Calculated properties

D019 Ti3In [P63/mmc] / MACE-MPA-0 (machine-learned potential) / atomic volume 18 Å^3/atom
ordered Sc0.25Ga0.25Al0.5N [Pm] / GGA-PBE / effective mass of electrons 0.31 mₑ
InB2N2Sb [Cm], at a pressure of 6 GPa / GGA-PBEsol / lattice parameter a 9.229 Å / b-axis length 2.615 Å / c lattice constant 6.934 Å / crystallographic density Dx 5.790 g/cm^3 / ⟨dNN⟩ 1.712 Å / distance from antimony to the closest atom in its first coordination shell 2.257 Å
BiSb3Pb4O14 [R-3m] / MACE-MPA-0+D3(BJ) (machine-learned potential) / atomic volume 15 Å^3/atom
LiAlS2 [Pmmm] / GGA-PBE / hole eff. mass (directional harmonic avg.) 0.641 mₑ
SnPtS4 [P-3m1] / optB88-vdW / elastic stiffness c33 31.96 GPa / elastic stiffness c44 14.40 GPa / polycrystalline Poisson's ratio ν (Hill average) 0.246
ScGaN2 [R-3m] / GGA-PBE / calculated minimum direct band gap 2.630 eV
Li2PbSnS5 [P3m1] / LDA / E_f -0.7 eV per atom
ReNbTe4 [P3m1], at 6 GPa / r2SCAN+rVV10 / DOS near EF (about ±0.2 eV) 0.540 states/eV per atom
ordered InAs0.5Sb0.5 [P-4m2] / GGA-PBEsol / lowest optical-branch frequency at the BZ center (negative for an imaginary mode) 41.05 1/cm
Hg3Te2S [I4/mmm], at a pressure of 3 GPa / GGA-PBEsol / atomic volume 24 Å^3/atom
ordered K1.5Na0.5TeO4 [P-3m1] / SevenNet-0+D3(BJ) (machine-learned potential) / bulk modulus B 31 GPa
2H-WSSe, shear strain of +3% between the [1-100] and [11-20] directions / HSE06@PBE / calculated Eg 1.2 eV [observed: WSSe (P3m1): optical gap = 1.84 eV (film, 1 layer, photoluminescence band centre)]
NiAuSn8 [C222] / PW91 / E_f 0.0 eV per atom
Ni3Cu3Sn2 [R3m], at 4.5 GPa / LDA (VWN) / DOS near EF (about ±0.2 eV) 0.439 states/eV per atom
Zn2NBr, ultrathin sheet / LDA / EA 3.1 eV